Computed values

According to PBEsol, InAlNSb (space group #160) (same cell size and shape as InGaNSb) has an average nearest-neighbor distance of 2.156 Å and an average distance from the Al site to its first coordination shell of 1.863 Å. According to AM05, CsCl-type ScAg has a DOS within ~0.2 eV of E_F of 0.833 states/eV per atom and a mean Fermi velocity ⟨v_F⟩ of 4.462 10⁵ m/s. According to PBEsol, Ta2AgAl5 (space group P4/mmm) has a single-crystal elastic constant C33 of 219.9 GPa, a single-crystal elastic constant C44 of 81.03 GPa, a Poisson's ratio from the Hill-averaged bulk and shear moduli of 0.270, a polycrystalline longitudinal elastic wave velocity v_l of 5.509 km s⁻¹, a transverse acoustic velocity v_T in polycrystalline form of 3.093 km s⁻¹ and a Debye temperature (elastic) of 405.6 K. At the PBEsol level, MgIn2GeN4 (space group I-4) shows a single-crystal elastic constant C13 of 119.5 GPa, a single-crystal elastic constant C33 of 200.9 GPa, a single-crystal elastic constant C44 of 100.2 GPa, a Poisson's ratio from the Hill-averaged bulk and shear moduli of 0.297, a polycrystalline longitudinal elastic wave velocity v_l of 6.349 km s⁻¹ and a transverse acoustic velocity v_T in polycrystalline form of 3.410 km s⁻¹. At the PBEsol level, TaTiMo (space group I4mm) shows a volumetric mass density of 11.04 g/cm^3, an average nearest-neighbor distance of 2.711 Å, an a of 3.197 Å, a lattice parameter c of 9.564 Å and a ⟨d_NN⟩ (Ti site, 14-fold coordination) of 2.961 Å. At the PBEsol level, zinc silicon nitride (ZnSiN2) (space group #166) (under biaxial strain of +2% in the (11-20) plane) shows a polycrystalline longitudinal elastic wave velocity v_l of 7.807 km s⁻¹, a transverse acoustic velocity v_T in polycrystalline form of 4.160 km s⁻¹ and a Debye temperature (elastic) of 670.1 K. According to LDA, AlScIn2N4 (space group R-3m) has an E_f of -0.9 eV/atom. At the PET-MAD-S 1.6 (machine-learned potential) level, LiAlGeO4 (space group I-4) (remark: without LO-TO splitting) shows a top zone-centre optical mode of 836 cm⁻¹. According to r²SCAN, Heusler HfPd2Al (space group Fm-3m) has a DOS within ~0.2 eV of E_F of 0.552 states/eV per atom and a mean Fermi velocity ⟨v_F⟩ of 4.905 10⁵ m/s. In experiments on unstrained Pd (Fm-3m), the plasma energy is 5.67 eV (from infrared Drude fit, optical) and the plasma energy is 5.5 eV. According to LDA, Pd (space group Fm-3m) (+0.75% biaxial strain in the (001) plane) has a DOS within ~0.2 eV of E_F of 2.141 states/eV per atom, a mean Fermi velocity ⟨v_F⟩ of 2.969 10⁵ m/s, an unscreened plasma energy averaged over polarisation directions of 7.486 eV, an intraband plasma frequency ω_p (E ∥ ab) of 7.472 eV, a bare c-axis plasma frequency ω_p,c of 7.513 eV and a ρ × λ (directional average) of 3.998 10⁻¹⁶ Ω m². At the r²SCAN level, cubic Laves phase YRh2 shows an electron-phonon resistivity at 300 K of 25 uOhm cm. Experiment gives unstrained Cu (Fm-3m) a volume of 11.83 Å³/atom (diffraction). According to PBEsol, fcc copper (+2% [111] uniaxial strain) has a volume of 11 Å³/atom. At the PBEsol level, AlBAs2 (space group #115) (under biaxial strain of +2% in the (001) plane) shows a hole effective mass (harmonic mean over directions) of 0.214 m_0, a Voigt–Reuss–Hill shear modulus of 60.22 GPa, a Hill-averaged Young's modulus of 146.5 GPa, a single-crystal elastic constant C11 of 165.8 GPa and a single-crystal elastic constant C12 of 23.89 GPa. According to MACE-MPA-0+D3(BJ) (machine-learned potential), NaCl-type magnesium selenide (under 6 GPa pressure) has a volume of 18 Å³/atom. As measured, CuI (F-43m) has a band gap of 3.06 eV (sphalerite, 298 K). At the GW (G0W0 from PBE) level, γ-copper(I) iodide (space group #216) shows a theoretical electronic band gap of 2.0 eV. According to r²SCAN, HfTaC2 (space group #123) (remark: without LO-TO splitting) has a top zone-centre optical mode of 637 cm⁻¹. At the PBE level, B2 RuAl (space group Pm-3m) (remark: without LO-TO splitting) shows a top zone-centre optical mode of 314 cm⁻¹. At the PBEsol level, LaRu2Si2 (space group #139) (same cell size and shape as LaNi2Si2) shows an electron-phonon resistivity at 300 K of 13 uOhm cm. According to PBE, Nb2Mo (space group P-3m1) has a DOS within ~0.2 eV of E_F of 0.910 states/eV per atom and a mean Fermi velocity ⟨v_F⟩ of 5.187 10⁵ m/s. At the r²SCAN level, LuLi (space group #221) shows an electron-phonon resistivity at 300 K of 21 uOhm cm. As measured, Si (Fd-3m) has a thermal conductivity of 150 W/(m K) (bulk). As measured, Si (diamond, Fd-3m) has a thermal conductivity of 1.5 W/(cm K). According to PBEsol, hexagonal diamond silicon has a lowest zone-centre optic mode frequency (negative when imaginary) of 94.33 cm⁻¹, a lattice thermal conductivity (κ_xx + κ_yy + κ_zz)/3 at room temperature of 96.44 W m⁻¹ K⁻¹, an in-plane (⊥ c) lattice thermal conductivity at room temperature of 102.1 W m⁻¹ K⁻¹, a c-axis lattice thermal conductivity at room temperature of 85.15 W m⁻¹ K⁻¹ and a κ_l,avg (300 K, no isotope scattering) of 101.0 W m⁻¹ K⁻¹. According to LDA, L12 AuCu3 (under 12 GPa pressure) (remark: doubtful) has a mean Fermi velocity ⟨v_F⟩ of 8.496 10⁵ m/s. In the lab, LiI (Fm-3m) shows a Poisson's ratio of 0.264 (single crystal, 300 K), a longitudinal speed of sound of 2.85 km/s (298 K), a transverse speed of sound of 1.608 km/s (isotropic speed) and a Debye temperature of 176 K (from elastic constants). At the PBEsol level, rock-salt lithium iodide shows a Poisson's ratio from the Hill-averaged bulk and shear moduli of 0.228, a polycrystalline longitudinal elastic wave velocity v_l of 3.152 km s⁻¹, a transverse acoustic velocity v_T in polycrystalline form of 1.872 km s⁻¹ and a Debye temperature (elastic) of 209.1 K. According to PBE+D4, B2 MgAg (space group Pm-3m) (at 10 GPa) (remark: without LO-TO splitting) has a top zone-centre optical mode of 254 cm⁻¹.